Pt4Cu15Au in P4/mmm / r²SCAN / nearest-neighbour Cu–Cu distance 2.60 Å / nearest-neighbour bond length d(Pt–Cu) 2.60 Å / nearest-neighbour bond length d(Cu–Au) 2.61 Å
monoclinic WP2 / HSE06 / computed energy gap including spin-orbit interaction 0.00 eV; vs experiment: WP2 (Cmc21): band gap = 0 eV (a metal, no gap)